Pb2OF2 [P42/nmc] by the study of doping limits (r2SCAN+rVV10, against HSE06's band edges) => n-type doping limit below the conduction-band bottom 1.01 eV, p-type doping limit above the valence-band top 1.24 eV
Sn2PdLa [Cmcm, no. 63] by r²SCAN => formation energy -0.85 eV per atom
SnAu2Se3 [Cc, no. 9] by r2SCAN+rVV10 => volume 26.0 Å³ per atom
DyNi4Al [Cmmm], species: O2 by r²SCAN => energy given off on taking up O2 11.37 eV per molecule, mass that the first step takes up as O2 4.5 %
InPd3Ti [P4/mmm, no. 123] by r²SCAN => density 9.90 g/cm³, energy above competing phases 44 meV/atom, cohesive energy 4.46 eV/atom, states at Fermi level 0.46 per eV per atom
Sc2GeTe4 [Fd-3m, no. 227] by DD-RSH-CAM with spin-orbit coupling => calculated band gap 0.75 eV
AlBeLa3S7 [P63, no. 173] by r²SCAN => formation energy -2.00 eV per atom
ZnCd3Mg8S12 [P1, no. 1] by r2SCANh => calculated band gap 3.78 eV
Al2S3 [Cc], no spin by r2SCAN+rVV10 => calculated band gap 3.34 eV [expt.: Al2S3 (wurtzite): band gap 4.1 eV (298 K)]
Pt3Si2 [Cmcm, no. 63], interstitial H (H_i) by r²SCAN => binding energy of one added H atom -0.71 eV, volume that one added H atom takes up 3.0 Å³, change of the cell's net moment with one H atom added 0.00 μB
Ga2Ir2La [P4/nmm, no. 129] by r²SCAN => volume 18.9 Å³ per atom
Al2Rh3Nb(0001) surface [P-3m1, no. 164] by RPBE => adsorption energy of H by RPBE 0.04 eV, adsorption energy of S by RPBE -0.824 eV, adsorption energy of H less that of S by RPBE 0.87 eV
Dy2AlS [Cmcm] by r²SCAN => formation energy -1.38 eV per atom
Pb2MnTeO6 [C2/m], neutral O vacancy by r2SCAN+U => change of the net moment by a vacancy 0.00 μB
AlB2-type vanadium diboride(11-22) surface [P6/mmm, no. 191] by r²SCAN => work function 4.69 eV [expt.: VB2 (P6/mmm): work function 3.95 eV (thermionic emission)]
CaCO3 [P321] by a hybrid's calculation of manganese's light (HSE06 ΔSCF on r2SCAN+U's structure, scaled to measurement) => energy of Mn²⁺'s emission 2.012 eV
Ba2Sn3O8 [C2/m] by HSEsol => net magnetic moment 0.00 μB per atom
Hf3YN4 [Pm-3m, no. 221] by r2SCAN+rVV10 => density 11.64 g/cm³, energy above competing phases 92 meV/atom, cohesive energy 7.39 eV/atom, states at Fermi level 0.25 per eV per atom
InSr2Ge [P21/m, no. 11], neutral In vacancy (V_In), in the indium-rich limit by r²SCAN => formation energy 1.51 eV
Zr4HfN(11-20) surface [P63/mmc, no. 194] by r²SCAN => surface energy 1.90 J/m²
BiYCaSrO6(112) surface [P-1, no. 2] by r²SCAN => surface energy 1.24 J/m²
Hf5Al3C [P63/mcm], (11-20) surface by r²SCAN => surface energy 2.03 J/m²
NiTa2As [P21/m, no. 11] by r²SCAN => density 13.59 g/cm³, cohesive energy 6.28 eV/atom, states at Fermi level 0.47 per eV per atom
AlY3 [Pm-3m, no. 221] by r²SCAN => density 4.43 g/cm³, energy above competing phases 64 meV/atom, cohesive energy 4.18 eV/atom, states at Fermi level 0.79 per eV per atom
Eu3H(11-21) surface [P63/mcm, no. 193] by r²SCAN => work function 2.82 eV
Ti8O13(11-23) surface [R-3, no. 148] by r2SCAN+U => adsorption energy of H on an anion 0.07 eV
Ti7WCo16Ge8 [Fm-3m] by r²SCAN => bulk modulus 204 GPa
orthorhombic trizirconium tetranitride, interstitial Be (Be_i) by r²SCAN (remark: may include the filling of a band) => binding energy of one added Be atom -0.73 eV
InGe2SbTe5 [P3m1, no. 156] by r2SCAN+rVV10 => volume 29.4 Å³ per atom
Ca5Si2N6 [C2/c] by G0W0@r2SCAN, before the exciton => calculated band gap by G0W0, before the exciton 3.78 eV
CdMg2Te3 [Cc, no. 9] by r²SCAN (remark: no self-trapped carrier was found) => hole self-trapping energy 0.00 eV
HgIr2Tb2 [Immm, no. 71] by r²SCAN => volume 21.4 Å³ per atom